Simulation summary

According to GGA-PBE, Ga2NAs (P3m1, #156) has an a-axis lattice constant of 3.646 Å, a c-axis length of 12.07 Å, a calculated density of 5.460 g/cm³ and a mean NN distance of 2.139 Å.
Experiment gives CaGaGeH (P3m1) a = 4.151, c = 4.8 Å (diffraction). At the GGA-PBE level, CaGaGeH (P3m1, #156) shows an a-axis lattice constant of 4.165 Å and a calculated density of 4.210 g/cm³.